With rMS-RPBEl, we obtain for a neutral Nb vacancy in Ba4ScNb3O12 (Im-3m) (40-atom cell) a DOS within ~0.4 eV of E$_F$ of 0.164 states/eV per atom.

With MACE-MPA-0 (machine-learned potential), we obtain for monoclinic Sc$_2$CoSi$_2$ (C2/m) a cell volume per atom of 16.0 Å³/atom.

With HSE06, we obtain for the (10$\bar{1}$0) face of hexagonal Mg$_3$RhPt$_2$In$_3$ (P$\bar{6}$2m) (thickness t = 13.3 Å) a DOS within ~0.2 eV of E$_F$ of 0.385 states/eV per atom.

With r²SCAN, we obtain for tetragonal WMo$_6$ (I4/mmm) a DOS within ~0.4 eV of E$_F$ of 0.581 states/eV per atom.

Calculations on a sheet of orthorhombic SnSi$_4$C$_3$Ge$_2$ (Imm2) (2 layers thick) with rev-vdW-DF2 (remark: doubtful: two programs disagree under rev-vdW-DF2) yield a cleaving energy of 0.29 J m⁻².

With r²SCAN+SOC, we obtain for the (1 0 0) face of tetragonal MgRh$_2$Zn$_2$ (P4/mbm) (thickness t = 3.4 Å) a DOS within ~0.2 eV of E$_F$ of 0.473 states/eV per atom.

With HSE06+D3(BJ), we obtain for Zr substituting for Ta in 2H-TaSe2 (P63/mmc) (12.5% Zr) (remark: doubtful: the cells may differ in a second way, such as a distortion that only some of them made, so their differences needn't come from the stated change) a DOS within ~0.4 eV of E$_F$ of 0.379 states/eV per atom.

Calculations on In on the Al site in B2 CoAl (Pm$\bar{3}$m) (1 out of 16) with PET-MAD-S 1.6 (machine-learned potential) yield a substitution energy of 2.21 eV.

With HSE06, we obtain for a sheet of monoclinic ZnMoO$_4$ (C2/c) (2 layers thick) a calculated smallest valence-to-conduction band gap at the same k-point of 4.353 eV. In the lab, bulk ZnMoO4 (P2/c) shows a band gap of 3.17 eV (powder, diffuse reflectance).

With rVV10, we obtain for a sheet of trigonal Ca$_2$PbI$_6$ (P$\bar{3}$1m) (3 layers thick) an E$_{vac}$ − E$_{VBM}$ of 6.43 eV.

Calculations on the (0 0 1) face of tetragonal BaIr$_4$Si$_4$ (I4/m) (thickness t = 6.1 Å) with LDA yield a workfunction of 4.36 eV.

Calculations on L12 FePt$_3$ with r²SCAN+rVV10 (remark: not the ground state) yield a DOS within ~0.4 eV of E$_F$ of 0.767 states/eV per atom, a spin polarization near the Fermi level of -29.04 % and a maximum local spin moment of 3.592 μ_B. Measurements on it find an ordered moment of 3.3 μB (for Fe, neutron diffraction).

With r²SCAN, we obtain for K2ZnO2 (Ibam) an a of 5.953 angstrom, a b of 10.44 angstrom and a lattice parameter c of 5.373 angstrom.

Calculations on cubic NiSn$_2$ (Fm$\bar{3}$m) with r²SCAN+rVV10 (remark: doubtful) yield a DOS within ~0.4 eV of E$_F$ of 0.328 states/eV per atom.

Calculations on the (001) surface of SrPtH4 (Immm) (3.5 Å film) with WC yield an electron affinity of 4.14 eV.

With r²SCAN, we obtain for the (0 1 0) face of orthorhombic MgSc$_6$Cu$_5$ (Cmmm) (thickness t = 20.8 Å) a workfunction of 3.53 eV.